DFT results

Compound, Symmetry, Case, Theory, Remark, Result, expt.
CdZn3S2Se2, P3m1, -, PET-OMAD-S (machine-learned potential), -, formation energy -0.69 eV per atom, -
HfVSe4, -, sheet, PBEsol, -, density of states within about 0.2 eV of the Fermi level 0.457 states/eV per atom; spin polarisation near the Fermi level 73.56 %; largest spin moment on one atom 1.132 μB, -
Fe2PtNi, Pmmm, -, PBEsol, -, magnetic moment 1.58 μB per atom, -
WMoN2, P63/mmc, -, r2SCAN, -, lattice constant a 2.852 Å; lattice constant c 11.50 Å; density 12.62 g/cm³; mean distance to the nearest neighbour 2.160 Å; shortest distance from W to its first shell of neighbours 2.134 Å; longest distance from W to its first shell of neighbours 2.134 Å, -
GaAlN2, R-3m, "+2% biaxial strain in the (0001) plane, other dimensions held", PBE0@PBE, -, calculated smallest direct gap 4.431 eV, -
Cd2Zn5S6Se, R3m, -, LDA, -, volume 20.6 Å³ per atom, -
Al2PAs, R3m, +2.4% biaxial strain in the (0001) plane, LDA, -, volume 21.9 Å³ per atom, -
Fe2Ni, P-3m1, -, EAM (force field), -, volume 11.4 Å³ per atom, -
zincblende cadmium selenide, F-43m, at 4 GPa, r2SCAN, -, volume 27.1 Å³ per atom, CdSe (P63mc) at ambient pressure: volume = 28.05 Å³/atom (diffraction)
GaPO4 (gallium phosphate), I-4, -, PBEsol, -, volume 15.0 Å³ per atom, "GaPO4 (P3121): volume = 12.60 Å³/atom (173 K, diffraction)"
PbZnS2, R3m, on the lattice of PbCdS2, HSE06@PBE, -, calculated smallest direct gap 2.421 eV, -
Bi3Sb3SeS2Te6, -, ultrathin sheet, HSE06@PBE, doubtful, ionization energy 5.06 eV, -
Sn3SeTe2, P-3m1, -1.5% biaxial strain in the (0001) plane, PBEsol, -, volume 29.0 Å³ per atom, -
Ga3AlP4, Cm, -, r²SCAN+D3(BJ), -, hole mass (harmonic mean over directions) 0.259 m_e, -
InGaO3, R3c, -, GLLB-SC, doubtful, hole mass (harmonic mean over directions) 1.780 m_e, -
MgCo3O4, P3m1, -, PET-OMat-S (machine-learned potential), without LO-TO splitting, highest zone-center phonon 593 cm⁻¹, -
SnNb2CGe2, I-4m2, -, PET-OMAD-S (machine-learned potential), -, formation energy 0.23 eV per atom, -
Zr6CO, P312, -, PBE, -, volume 18.7 Å³ per atom, -
delta-titanium hydride, -, at 3 GPa, PBE, -, lattice constant a 4.392 Å; density 3.910 g/cm³; mean distance to the nearest neighbour 1.902 Å; shortest distance from Ti to its first shell of neighbours 1.902 Å; longest distance from Ti to its first shell of neighbours 1.902 Å; change in volume -2.030 %, "TiH2 (CaF2 type, Fm-3m) at ambient pressure: a = 4.448 Å; TiH2 (fcc, Fm-3m) at ambient pressure: density = 3.752 g/cm³"
Ga3AlPBi3, Cm, -, AM05, -, volume 29.1 Å³ per atom, -
Ti2TaNi2Al11, P4mm, +3% biaxial strain in the (100) plane, PBE, -, volume 15.7 Å³ per atom, -
WMo5N6, C2/m, -2% uniaxial strain along [010], PBEsol, -, longest distance from W to its first shell of neighbours 2.146 Å; mean transverse strain 0.513 %, -
Zn2SeTe, P3m1, -, GW (G0W0@LDA), -, calculated band gap 1.30 eV, "ZnSe0.5Te0.5 (alloy, F-43m): band gap = 2.3 eV"
LiAuTaCl6, R3, -3% uniaxial strain along [1-100], rev-vdW-DF2, -, calculated band gap 0.00 eV, -
Ga2AlAs3, Imm2, -0.8% biaxial strain in the (001) plane, CHGNet 0.3.0 (machine-learned potential), without LO-TO splitting, highest zone-center phonon 202 cm⁻¹, -
CaZnCl4, P2/m, -, SevenNet-0+D3(BJ) (machine-learned potential), -, bulk modulus 21 GPa, -
Ta2MoCd, Fm-3m, -, PET-OMAD-S (machine-learned potential), -, lowest optical phonon at the zone centre (negative if imaginary) 101.4 cm⁻¹, -
VAu4, I4/m, "+2.4% biaxial strain in the (110) plane, other dimensions held", PBE, doubtful, energy relative to the unstrained cell 16.53 meV/atom, -
La2Ag4MgCd, P4/mmm, -, r2SCAN, -, formation energy -0.26 eV per atom, -
Ga3P2As, I-4m2, -, vdW-DF2, -, formation energy -0.38 eV per atom, -
PtSSe, -, ultrathin sheet, PBEsol, doubtful, ionization energy 5.62 eV, -
Hf2N2O, C2/c, -2% biaxial strain in the (001) plane, PBEsol, -, "energy relative to the unstrained cell 15.41 meV/atom; mean in-plane stress, positive in tension -10.08 GPa", -